Simulation summary

| crystal | space group | system | theory | remark | result | experiment |
|---|---|---|---|---|---|---|
| AlTaO4 | I4_1md | neutral O vacancy | r²SCAN | - | change of the net moment by a vacancy 0.00 μB | - |
| CaB2C6 | Fmm2 | - | an optimally tuned hybrid (PBE-based) | - | computed excess of the least direct gap over the band gap, by the optimally tuned hybrid 0.00 eV; tuned share of exact exchange at short range 16.5 %; spread of the Wannier function that it's tuned on 2.65 Å² | - |
| Ag2CdSiSe2S2 | C2 | - | the study of doping limits (r²SCAN, against HSE06's band edges) | - | n-type doping limit below the conduction-band bottom 0.67 eV; p-type doping limit above the valence-band top 0.23 eV | - |
| Mg7Al22O40 | Cm | (001) face | r²SCAN | - | surface energy 2.19 J/m2 | - |
| TbFeO3 | Pnma | - | HSE06 (on a learned potential's structures, which DFT didn't relax again where its forces were small, with any size correction from that potential's own relaxations, and in HSE06's lattice) | here with no correction for the supercell's size | migration barrier for O by vacancies along the easiest path, by HSE06 0.63 eV | - |
| Li2BeSiO4 | C222_1 | start: r²SCAN | G₀W₀@r²SCAN | - | least direct gap by G0W0 from r2SCAN 9.44 eV; excess of the least direct gap over the band gap by G0W0 from r2SCAN 0.00 eV | - |
| GaAl4Sb5 | Imm2 | (010) surface, atoms: as cut | r²SCAN+rVV10 | - | semilocal ionisation energy 4.92 eV; semilocal electron affinity 3.64 eV | - |
| BaCaSi | Pnma | interstitial Zn | the study of a defect (r²SCAN, against HSE06's band edges) | - | defect's formation energy in mid-gap, under the growth that favours it 0.96 eV; interstitial's formation energy in mid-gap, from its element 0.70 eV | - |
| ordered K0.5Li0.5F | C2/c | - | r²SCAN+rVV10 | - | hole self-trapping energy 1.96 eV; depth of the self-trapped hole's level 4.94 eV; hole hopping barrier 0.27 eV | - |
| ordered Hf0.75Zr0.25O2 | P1 | - | r²SCAN | - | density 9.33 g/cm³; energy above competing phases 20 meV/atom; cohesive energy 7.73 eV/atom | - |
| Sc2Ni2Sn | P4/mbm | - | PBEsol | - | volume 16.4 Å³/atom | volume = 17.00 Å³/atom (diffraction) |
| Cs4BaCl6 | R-3c | - | HSE06 | - | computed band gap 6.26 eV | - |
| NaCd2InTe4 | I-42m | - | r²SCAN+rVV10 | - | volume 36.0 Å³/atom | - |
| Sr3Nb2O8 | R-3m | gap: G0W0, wavelength: 589, thickness: 500 | r²SCAN with independent particles and G0W0's gap, at 589 nm | - | refractive index at 589 nm, if that lies below the direct gap 1.88; birefringence at 589 nm, if that lies below the direct gap 0.025 | - |
| Bi24RhSb7S48 | P1 | - | r²SCAN+rVV10 | - | volume 26.0 Å³/atom | - |
| wurtzite ZnSe | P63mc | - | the study of doping limits (r²SCAN+rVV10, against HSE06's band edges) | - | n-type doping limit below the conduction-band bottom 0.02 eV; p-type doping limit above the valence-band top -0.66 eV | - |
| CdCo16Ge7O32 | P-43m | - | r²SCAN+U | - | formation energy -1.52 eV/atom | - |
| SiAs4Se8 | P1 | - | r²SCAN+rVV10 | - | formation energy -0.17 eV/atom | - |
| Cu2NiSiO5 | C2/m | - | r²SCAN+U | - | formation energy -1.65 eV/atom | - |
| AuSc7B24O48 | C2 | - | r²SCAN | - | density 2.84 g/cm³; energy above competing phases 57 meV/atom; cohesive energy 6.70 eV/atom | - |
| Ca3AlN3 | P2_1/c | - | r²SCAN+U, at the ground state's structure | - | estimated depth of Eu²⁺'s 5d level below the conduction band 0.67 eV | - |
| Bi2NiO6 | P4_2/mnm | - | r²SCAN+U+rVV10 | - | largest atomic moment 1.68 μB; magnetisation 0.00 T; lead of parallel spins over the best other order -13 meV per magnetic atom | - |
| Gd2MoO6 | C2/c | - | r²SCANh | - | computed least direct gap 3.30 eV; computed band gap with spin-orbit coupling 3.29 eV; density 7.09 g/cm³ | band gap = 3.28 eV (powder, absorption edge from reflection spectrum) |
| NaTlS3 | Cmc21 | - | r²SCAN+rVV10 | - | net magnetic moment 0.00 μB/atom | - |